* BaHfN₂ (P4/nmm): G0W0 with spin-orbit coupling theoretical VBM–CBM gap 2.43 eV [expt.: band gap 2.17 eV (polycrystal, optical absorption edge)]
* YCu3Te3 (R-3): HSE06 theoretical VBM–CBM gap 1.25 eV [expt.: YCu3Te3 (trigonal, P-3): band gap 0.72 eV (thermal gap from conductivity)]
* Ga₂SiSe (Pna2₁): HSE06 theoretical VBM–CBM gap 1.49 eV
* CoP₂ (P2₁/c), non-spin-polarized: r²SCAN theoretical VBM–CBM gap 0.56 eV [expt.: CoP2 (P21/c): band gap 0.34 eV (powder, temperature dependence of resistivity)]
* LiPrW₂O₈ (P1̄): HSE06 (remark: 4f levels left out) theoretical VBM–CBM gap 4.99 eV
* MoOF₃ (Imm2): HSE06+D3 theoretical VBM–CBM gap 2.84 eV
* BiZn₈Ga₁₅Ge₈N₃₂ (I4̄): r²SCANh theoretical VBM–CBM gap 1.51 eV
* CsSnSbTe₃ (P2₁/m): HSE06 theoretical VBM–CBM gap 1.09 eV
* Sc₂Mg (Cmcm): PBEsol theoretical VBM–CBM gap 0.00 eV
* alpha-Se₄N₄: HSE06 theoretical VBM–CBM gap 2.73 eV
* Cd2OS (Pna21): HSE06 theoretical VBM–CBM gap 1.65 eV
* orthorhombic Ni₃(AsO₄)₂: r²SCAN+U theoretical VBM–CBM gap 3.00 eV
* Cd2SiS4 (I-42m): HSE06 theoretical VBM–CBM gap 3.29 eV
* Tl₈TeS₇O₂₄F₈ (Cm): HSE06 theoretical VBM–CBM gap 4.16 eV
* CsMg₂P₃O₁₀ (Pbcn): DD-r²SCANH with spin-orbit coupling theoretical VBM–CBM gap 9.56 eV
* AgInSeS (I2₁2₁2₁): an optimally tuned hybrid with spin-orbit coupling theoretical VBM–CBM gap 1.54 eV
* Cs2Gd2Sb2Se9 (C2/m): HSE06 theoretical VBM–CBM gap 1.57 eV
* galena (PbS) (Fm-3m): HSE06 theoretical VBM–CBM gap 0.80 eV [expt.: band gap 0.4 eV (bulk)]
* CdZn₂Te₃ (Imm2): DD-r²SCANH with spin-orbit coupling theoretical VBM–CBM gap 1.89 eV
* Nb3O (R-3c): r²SCAN+rVV10 theoretical VBM–CBM gap 0.00 eV
* CaBiMg28Cr2O32 (Cm): HSE06 theoretical VBM–CBM gap 1.27 eV
* SrSnO₂ (Pmmn): G0W0 with spin-orbit coupling theoretical VBM–CBM gap 2.39 eV
* Ca3GaN3 (P63/m): an optimally tuned hybrid with spin-orbit coupling theoretical VBM–CBM gap 1.99 eV
* Cd₂SeS (P3m1): r²SCAN+D4 theoretical VBM–CBM gap 1.24 eV
* NaBa₃NbO₆ (R3̄c): DD-r²SCANH with spin-orbit coupling theoretical VBM–CBM gap 5.65 eV
* Sr2Sn (Pnma): HSE06+D3 theoretical VBM–CBM gap 0.27 eV
* alpha-Ta₂C: rev-vdW-DF2 theoretical VBM–CBM gap 0.00 eV [expt.: band gap 0 eV (a metal, no gap)]
* Sr7Cu16VO24 (P1): r²SCAN+U theoretical VBM–CBM gap 0.57 eV
* Zr₃AuN (Cmcm): r²SCAN theoretical VBM–CBM gap 0.00 eV
* clinokurchatovite CaMgB₂O₅: HSE06 theoretical VBM–CBM gap 7.36 eV
* UN (R3̄m): HSE06 theoretical VBM–CBM gap 0.00 eV [expt.: UN (Fm-3m): band gap 0 eV (a metal, no gap)]
* Ba₃Cr₂S₆ (R3̄c): HSE06 theoretical VBM–CBM gap 2.10 eV